DFT results

Calculations on Eu3 S9 Sb4 (Pnma, no. 62) with RPBE (remark: it relaxed far from the starting structure) yield a lattice constant a of 16.914 Å, a lattice constant b of 4.079 Å and a lattice constant c of 25.071 Å. Experiment gives it a = 16.495, b = 4.031, c = 23.843 Å (diffraction, on the paper's own axes). With revPBE, we obtain for the cerium osmium phosphide CeOs₄P₁₂ (Im3̄, no. 204) an elastic constant C33 of 332 GPa, an elastic constant C44 of 116 GPa and an elastic constant C66 of 116 GPa. Calculations on the Rh-V-Sn compound Rh₂VSn (I4/mmm, no. 139) with BEEF-vdW (remark: in its own antiferromagnetic order) yield a magnetic moment of 0.00 μB per atom. With CAM-B3LYP, we obtain for zircon-type dysprosium vanadate (using the r²SCAN-relaxed structure) (remark: 4f levels left out) a computed least direct gap of 7.63 eV. When DyVO4 (I41/amd) is measured, the optical gap is 3.72 eV (roughly, at an unstated temperature, by diffuse reflectance, on a polycrystal). Calculations on EuF₂ (europium(II) fluoride) (Fm3̄m, no. 225) with RPBE yield a TO phonon at Γ of 137 cm⁻¹. Experimentally, it has a zone-centre TO phonon of 194 cm⁻¹ (fluorite, infrared-active F1u mode). With DFT-PBE, we obtain for CdIn2S4 (Fd-3m) a volume of 23.9 Å³ per atom. Experimentally, CdIn2S4 (Fd-3m) has a volume of 22.48 Å³/atom (diffraction). Calculations on the cesium copper zirconium sulfide CsCuZrS₃ (Cmcm, no. 63) (using the r²SCAN-relaxed structure) with CAM-B3LYP yield a computed least direct gap of 4.19 eV. Experiment gives CsCuZrS3 (Cmcm) a band gap of 1.42 eV (diffuse reflectance). Calculations on diamond-cubic Ge (Fd-3m) (on the r2SCAN structure) with CAM-B3LYP yield a computed least direct gap of 2.73 eV. Calculations on LiGdF4 (I41/a) with RPBE (remark: of the electrons alone, at long wavelengths) yield a refractive index of 1.54 and a birefringence of 0.0430. Calculations on rock-salt PbTe (Fm-3m) (on the r2SCAN+rVV10 structure) with B3LYP yield a computed band gap of 1.60 eV. Experimentally, it has a band gap of 0.19 eV (rock salt, 4 K, earlier experiment). With DFT (LDA), we obtain for perovskite potassium zinc fluoride (Pm3̄m, no. 221) an elastic constant C33 of 164 GPa, an elastic constant C44 of 35.2 GPa and an elastic constant C66 of 35.2 GPa. Experimentally, it has a C44 of 38.1 GPa. With SCAN, we obtain for ZrB12 (Fm-3m) a volume of 7.7 Å³ per atom. In the lab, ZrB12 (Fm-3m) shows a volume of 7.81 Å³/atom (140 K, diffraction). With DFT-r2SCAN, we obtain for enargite-type copper thiophosphate a lattice constant a of 7.221 Å, a lattice constant b of 6.285 Å and a lattice constant c of 6.034 Å. Experimentally, it has a = 7.282, b = 6.339, c = 6.075 Å (diffraction, on the paper's own axes). Calculations on Bi₂O₂Se (bismuth oxyselenide) (I4/mmm, no. 139) (using the r²SCAN-relaxed structure) with r2SCAN with independent particles and G0W0's gap yield an electronic permittivity of 10.2. Measurements on it find an electronic permittivity of 13.3 (single crystal, in the basal plane, infrared reflectivity fit). With LAK, we obtain for β-pyrochlore CsOs₂O₆ a lattice constant a of 10.239 Å. As measured, CsOs2O6 (Fd-3m) has a = 10.149 Å (β-pyrochlore). With B3LYP, we obtain for Ga1 S9 Sb1 Tb4 (Aea2, no. 41) (using the r²SCAN-relaxed structure) (remark: 4f levels left out) a computed least direct gap of 3.58 eV. As measured, it has a band gap of 2.44 eV (orthorhombic).